Simulation summary

PBE0@PBE gives the (111) surface of vacancy-ordered double perovskite cesium tin(IV) iodide (20.9 Å thick film) a theoretical band gap of 1.84 eV. When bulk CdSe (hexagonal, P63mc) is measured, the band gap is 1.75 eV (293 K). HSE06@PBE predicts that the (11-20) surface of wurtzite CdSe (space group P63mc) (8.6 Å film) has a theoretical band gap of 2.30 eV. PBEsol+D3 predicts that the (010) surface of rubidium gold bromide RbAuBr3 (space group C2/m) (11.2 Å thick film) has a theoretical band gap of 0.79 eV. r²SCAN gives IrRuGeSi (space group P4mm) a theoretical band gap of 0.00 eV. r²SCAN predicts that the hafnium zirconium titanium oxide HfZrTi2O8 (space group P1) has a theoretical band gap of 3.06 eV. GGA-PBE predicts that the cadmium magnesium oxide CdMg3O4 (space group Amm2) has a theoretical band gap of 1.81 eV. GGA-PBE predicts that the lanthanum yttrium niobium oxide LaYNb2O8 (space group C2) has a theoretical band gap of 3.69 eV. PBE0@PBE gives the lithium palladium bismuth oxide LiPd2BiO4 (space group P4/nmm) a theoretical band gap of 2.27 eV. HSE06@PBE predicts that GeSi2N4 (space group P21/m) has a theoretical band gap of 5.22 eV. GGA-PBEsol gives 3C-germanium carbide a theoretical band gap of 1.64 eV. optB88-vdW predicts that the (100) surface of Lu2Pd2In (space group P4/mbm) (7.6 Å film) has a theoretical band gap of 0.00 eV. GGA-PBEsol gives Li4Al3GaC4 (space group P-43m) a theoretical band gap of 0.96 eV. PBE+D3(BJ) gives a 2D sheet of BiSbSeTe2 (space group C2/m) (1L) a theoretical band gap of 0.80 eV. GGA-PBEsol predicts that the (11-20) surface of WN2 (space group P63/mmc) (8.7 Å film) has a theoretical band gap of 0.00 eV. As measured, Al0.5In0.5N (alloy, wurtzite, P63mc) has an optical gap of 2.56 eV (film, sputtered on sapphire, degenerate n-type 10^20-10^21 cm-3, Burstein-Moss shifted). HSE06+D4 gives the indium aluminum nitride InAlN2 (space group R3m) a theoretical band gap of 1.94 eV. r²SCAN gives a sheet of Ga2TeSe a theoretical band gap of 2.06 eV. In the lab, bulk Al2Cu (Al2Cu type, I4/mcm) shows a band gap of 0 eV (a metal, no gap). optB88-vdW predicts that the (0001) surface of Al2Cu (space group P-3m1) (18.7 Å film) has a theoretical band gap of 0.00 eV. HSE gives the hafnium titanium bromide HfTiBr8 (space group P2) a theoretical band gap of 2.81 eV. GGA-PBE gives the (010) surface of cadmium zinc oxide CdZn2O3 (space group Imm2) (20.4 Å thick film) a theoretical band gap of 0.50 eV. Experiment gives bulk Li (phase not stated) a band gap of 0 eV (a metal, no gap). LDA predicts that the (001) surface of lithium (Li) (space group Fm-3m) (8.6 Å thick film) has a theoretical band gap of 0.00 eV. HSE06@PBE predicts that Ga2Al4Tl6S3Se9 (space group Cm) has a theoretical band gap of 1.08 eV. HSE gives the (100) surface of LaTeF (space group P4/nmm) (6.4 Å thick film) a theoretical band gap of 1.60 eV. Experimentally, bulk TaNO (P21/c) has a band gap of 2.25 eV (powder, optical). PBE0@PBE predicts that the (001) surface of beta-TaNO (space group P21/c) (10.2 Å thick film) has a theoretical band gap of 3.81 eV. HSE06@PBE predicts that SnGeSi2O8 (space group P1) has a theoretical band gap of 4.86 eV.